Within r2SCAN0, the barium tin oxide Ba2Sn3O8 in P21/m, monoclinic is found to have a total magnetic moment per atom of 0.0 μ_B/atom.
Within DFT (r2SCAN), the (210) surface plane of inverse Heusler Fe2CoGa is found to have a surface energy σ of 2.1 J m⁻².
Within r2SCAN+rVV10, Ag2HgSnTeS3 in Cm, monoclinic is found to have a bulk modulus of 46 GPa.
Within DD-r2SCANH with spin-orbit coupling, the magnesium zinc oxide MgZn2O3 in Cmc21, orthorhombic is found to have a computed energy gap of 4.7 eV. As measured, MgZn2O3 (alloy, P63mc) has a band gap of 3.99 eV (film, optical transmission).